Computed values

InAlSb2 (space group Cm), +1.5% biaxial strain in the (010) plane, other dimensions held by optB88-vdW => calculated minimum direct band gap 0.246 eV
α-SnSe, ε = +2.25% along [010], all other strain components zero by rev-vdW-DF2 (remark: doubtful: the k-points may have missed a band edge, or a crossing of bands) => hole effective mass (harmonic mean over directions) 0.317 m_e [observed: unstrained SnSe (orthorhombic Pnma (layered, black-phosphorus-like)): hole mass = 0.2 m_e (Shubnikov-de Haas oscillations)]
WSSe (space group P3m1) by LDA (remark: doubtful: it includes the strain energy of another functional's geometry) => formation energy -0.81 eV per atom
V$_{2}$WTa (space group Fm-3m) by GGA-PBE => formation energy -0.01 eV per atom
Ga$_{3}$Al$_{3}$P$_{5}$As (space group Pmm2), ε = +1% along [100], all other strain components zero by LDA => calculated band gap 1.25 eV
LiLaIn$_{6}$ (space group P4/mmm) by MACE-MPA-0 (machine-learned potential) => incompressibility 37 GPa
Al$_{4}$As$_{3}$P (space group P-43m) by SCAN => calculated minimum direct band gap 1.649 eV
WMoS$_{4}$, 2D sheet by vdW-DF => conduction band minimum below the vacuum level 4.36 eV
V$_{2}$W$_{2}$SSe$_{7}$ (space group P3m1) by PBE+D3(BJ) => calculated band gap 0.00 eV
W3ReSe2Te6 (space group Pm) by r2SCAN+D3(BJ) => volume per atom 25.0 Å3/atom
CdHgZnTe$_{3}$ (space group P3m1) by PET-OMat-S+D3(BJ) (machine-learned potential) => min. optical phonon freq. at Γ (imag. as negative) 15.82 cm⁻¹
Na$_{2}$Ti$_{2}$Sb$_{2}$O (space group I4/mmm), biaxially strained by -1.2% in the (001) plane by GGA-PBE => lattice parameter a 4.098 angstrom, c 17.09 angstrom, calculated density 4.643 g/cm³, mean nearest-neighbour distance 2.594 angstrom, shortest Sb nearest-neighbour distance 2.899 angstrom, d$_{max}$ from Sb to its first coordination shell 3.550 angstrom [observed: unstrained Na2Ti2Sb2O (anti-K2NiF4 type, I4/mmm): a = 4.144, c = 16.561 Å]
YScTa$_{2}$O$_{8}$ (space group P2) by HSE03 => calculated minimum direct band gap 5.539 eV
TiMoGe$_{2}$ (space group P-6m2), +2.4% equibiaxial strain in (0001), other strain components zero by optB88-vdW => electronic DOS in a window of about ±0.2 eV centered on the Fermi energy 0.745 states/eV per atom, average Fermi velocity 3.145 10⁵ m/s, strain energy 14.64 meV per atom, mean in-plane stress (negative in compression) 5.430 GPa
Zr$_{5}$CN$_{4}$ (space group R-3m) by PET-OMAD-S (machine-learned potential) => formation energy -1.79 eV per atom
Li$_{2}$GaInO$_{4}$ (space group C2/m) by r²SCAN => formation energy -2.03 eV per atom
InGa$_{3}$Al$_{2}$N$_{6}$ (space group Cm) by HSE06@PBE => calculated band gap 2.85 eV
MgCdTe2 (space group P3m1), +3% uniaxial strain along [11-20] by LDA => lattice parameter a 4.513 angstrom, c 7.341 angstrom, calculated density 4.919 g/cm³, mean nearest-neighbour distance 2.770 angstrom, shortest Cd nearest-neighbour distance 2.784 angstrom, d$_{max}$ from Cd to its first coordination shell 2.800 angstrom
LaMn2Li3 (space group P6/mmm), -1.2% uniaxial strain along [1-100] by PET-OMat-S (machine-learned potential) => volume per atom 19.9 Å3/atom
HfZrSe$_{4}$, 2D sheet, +1.6% equibiaxial in-plane strain by GGA-PBE => ionization energy 5.74 eV
InBPSb (space group P3m1) by LDA => electronic DOS in a window of about ±0.4 eV centered on the Fermi energy 0.340 states/eV per atom
Cu$_{2}$Mn$_{2}$AsSb (space group P2$_{1}$/m), uniaxial strain ε = -1.5% along [100] by GGA-PBE => electronic DOS in a window of about ±0.4 eV centered on the Fermi energy 0.588 states/eV per atom, spin polarization near E$_{F}$ -35.87 %, maximum site-projected spin moment 3.492 μB, strain energy 0.985 meV per atom, σ (uniaxial, tension positive) -1.473 GPa
Pb$_{3}$Si$_{7}$ (space group I-4m2), with the lattice vectors of Sn$_{3}$Si$_{7}$ by GGA-PBEsol => electronic DOS in a window of about ±0.2 eV centered on the Fermi energy 0.217 states/eV per atom
PtSe (space group F-43m) by PET-MAD-S 1.6 (machine-learned potential) => relative energy E$_{rel}$ (reference: P42/m structure) 349.2 meV per atom
CrN (space group I4/mmm) by GGA-PBEsol => volume per atom 8.4 Å3/atom [observed: CrN (Fm-3m): volume = 8.92 Å³/atom (diffraction)]
PdNiSi$_{2}$ (space group P2$_{1}$), biaxially strained by +1% in the (010) plane by rSCAN => calculated band gap 0.00 eV
Hg2NF (space group R3m) by LDA => electronic DOS in a window of about ±0.2 eV centered on the Fermi energy 0.269 states/eV per atom, average Fermi velocity 3.330 10⁵ m/s
CoNi2Si6 (space group Immm) by GGA-PBE => electronic DOS in a window of about ±0.2 eV centered on the Fermi energy 0.142 states/eV per atom
Ba$_{2}$TiVS$_{6}$ (space group P-3m1) by PET-OMat-S (machine-learned potential) => volume per atom 22.7 Å3/atom
sulvanite-type Cu$_{3}$TaSe$_{4}$ (space group P-43m), uniaxial strain ε = +1.6% along [111] by GGA-PBEsol => volume per atom 22.0 Å3/atom
KLiTa$_{2}$O$_{6}$ (space group R3) by GGA-PBEsol => m$_{e}$* 0.92 m_e
TeMoO$_{6}$ (space group P4mm) by GGA-PBEsol (remark: without LO-TO splitting) => ω$_{max}$(Γ) 956 cm⁻¹